Computed values

According to CHGNet 0.3.0 (machine-learned potential), Mn2SeSO8 in Amm2, no. 38 has an arithmetic mean of the Voigt and Reuss shear moduli of 18.83 GPa, a VRH-averaged elastic modulus E of 49.01 GPa, an ω_max(Γ) of the simulation cell of 1002 cm⁻¹, an E_mix (ref. MnSO4 and MnSeO4, both Cmcm) of 1.860 meV/atom, a νH of 0.301 and an isotropic aggregate VP of 4.268 km/s.
At the LAK level, a neutral Ir-on-Y antisite in C15 YIr2 in Fd-3m (24-atom cell, Y-rich) (remark: doubtful: it includes the strain energy of another functional's geometry) shows a defect formation enthalpy ΔHf of 4.62 eV.
According to DFT-PBE, ordered Ge0.375Sn0.625 in Cm, no. 8 has a theoretical bandgap energy of 0.00 eV.
According to DFT-PBEsol, a (110) film of Nb (about 12 Å thick) has an E_vac − EF of 4.60 eV.
At the EAM (force field) level, 4H-Ag in P63/mmc shows an average volume per atom of 17.1 Å3/atom. Experimentally, it has a volume of 18.04 Å³/atom (diffraction).
At the vdW-DF-cx level, a Vac_O^{0} center (next to 4 Mg and 2 Zn) in Mg5Zn2O7 in C2/m, no. 12 (56 atoms per supercell) shows a theoretical largest Eg near the Fermi energy of 2.388 eV and a theoretical energy of the lowest unoccupied state relative to the highest occupied state of 2.388 eV.
At the MACE-MPA-0 (machine-learned potential) level, an Y_Sc^{0} center (site 2 of 2) in YSc2InN4 in I-4m2, no. 119 (referenced to the elemental phases, 32 atoms per supercell, biaxial ε∥ = +2.25% in (001)) shows a defect formation enthalpy ΔHf of 0.45 eV.
According to r²SCAN+rVV10, an isolated sheet of Li4OI2 in I4/mmm, no. 139 (2 monolayers) has a theoretical bandgap energy of 5.10 eV.